First-principles data

[rev-vdW-DF2] ZnSnCu2O4 [I4mm]: mass per unit volume = 5.352 g/cm^3, mean NN distance = 1.998 Å, cell parameter a = 3.860 Å, lattice parameter c = 15.62 Å, mean Cu-site bond distance (CN = 4) = 1.954 Å
[MS2] rhombohedral Sb, [11-20] axis strained uniaxially by +0.5%: V/N = 29.4 A^3/atom; vs measured: unstrained Sb (R-3m): volume = 30.14 Å³/atom (diffraction)
[PET-MAD-S 1.6 (machine-learned potential)] ScGeGaTe4 [I-4m2]: formation energy from the elements = -0.47 eV per atom
[GGA-PBEsol] LiMg2Mn3O8 [R3m], external pressure of 5 GPa: net magnetization = 0.57 μB/atom
[HSE06@PBE] MgO [Fm-3m], (111) biaxial strain, ε = +1.6%: calculated electronic band gap = 5.87 eV; vs measured: unstrained MgO (rock salt, Fm-3m): band gap = 7.83 eV
[PBE+U] Rb3NiO3 [P21/c]: cell parameter a = 6.826 Å, unit-cell parameter b = 11.53 Å, lattice parameter c = 7.501 Å, ∠(a, c) of the conventional cell = 103.1 degrees
[LAK] ZnScAlO4 [Imma] (remark: doubtful: it includes the strain energy of another functional's geometry): formation energy from the elements = -3.06 eV per atom
[HSE] zinc-blende SiGe [F-43m]: calculated electronic band gap = 1.18 eV; vs measured: Si0.5Ge0.5 (alloy, amorphous): optical gap = 1.45 eV (film, hydrogenated a-Si,Ge:H, about 50 at.% Ge, glow discharge, Tauc plot)
[GGA-PBEsol] Mo3CrN4 [P2/m] (remark: doubtful): cell parameter a = 4.844 Å, unit-cell parameter b = 2.804 Å, lattice parameter c = 5.513 Å, mass per unit volume = 8.781 g/cm^3, mean NN distance = 2.096 Å, ∠(a, c) of the conventional cell = 90.05 degrees
[MACE-MPA-0 (machine-learned potential)] ordered SnS0.4Se0.6 [Immm], external pressure of 0.5 GPa: V/N = 26.5 A^3/atom
[GGA-PBEsol] In3GaAl4O12 [R3], external pressure of 5 GPa: V/N = 9.7 A^3/atom
[PET-OMat-S (machine-learned potential)] ScIn3O6 [R3], (0001) biaxial strain, ε = +3%: V/N = 13.4 A^3/atom
[GGA-PBE] RuCoNi2Si8 [Cm]: shortest Si–X distance (X in the first shell) = 2.313 Å, first-shell Si bond distance (max.) = 2.970 Å
[mBJ] TaO2F [P42/mmc], external pressure of 6 GPa: conduction-band effective mass = 0.74 mₑ
[PET-OMat-S (machine-learned potential)] orthorhombic tridymite (SiO2) [C2221]: V/N = 15.6 A^3/atom; vs measured: volume = 15.08 Å³/atom (diffraction)
[r²SCAN] skutterudite IrSb3, [111] axis strained uniaxially by -1.6%: cell parameter a = 9.305 Å, mass per unit volume = 9.196 g/cm^3, mean NN distance = 2.625 Å, shortest Ir–X distance (X in the first shell) = 2.621 Å, first-shell Ir bond distance (max.) = 2.636 Å, average transverse strain = 0.438 %; vs measured: unstrained IrSb3 (skutterudite, Im-3): a = 9.251 Å, density = 9.35 g/cm³ (298 K, X-ray density)
[GGA-PBEsol] ordered Hf0.5Ti0.5O2 [C2/m] (remark: doubtful: it includes the strain energy of another functional's geometry): formation energy from the elements = -3.26 eV per atom; vs measured: HfTiO4 (orthorhombic alpha-PbO2 type, disordered, Pbcn): formation enthalpy = -2034 kJ/mol, or -3.513 eV/atom (powder, 298 K, oxide-melt solution calorimetry with tabulated oxide enthalpies)
[r2SCAN0] CdCl2-type NiI2 (remark: not the ground state): net magnetization = 0.67 μB/atom
[PBE+U] Li4Cr3Mn3O12 [F222]: V/N = 9.7 A^3/atom
[GGA-PBE] PbGeTi2O6 [I4mm], (001) biaxial strain, ε = -2%: cell parameter a = 5.249 Å, lattice parameter c = 10.07 Å, mass per unit volume = 5.644 g/cm^3, mean NN distance = 1.945 Å, shortest Ti–X distance (X in the first shell) = 1.722 Å, first-shell Ti bond distance (max.) = 1.722 Å
[DFT-LDA] In3GaSbP3 [R3m], (0001) biaxial strain, ε = -1.5% (remark: without LO-TO splitting): highest Γ-point phonon frequency = 322 1/cm
[r²SCAN] Li2ZnSnS4 [I-42m], [100] axis strained uniaxially by +1.5%: V/N = 21.2 A^3/atom
[GGA-PBEsol] Pb4SnS2Te3 [C2/m], (001) biaxial strain, ε = -1%: energy relative to the unstrained structure = 1.948 meV per atom, ⟨σ_∥⟩ (tension positive) = -1.036 GPa
[PET-OMat-S (machine-learned potential)] Ga2AlInAsBi3 [Cm]: V/N = 32.5 A^3/atom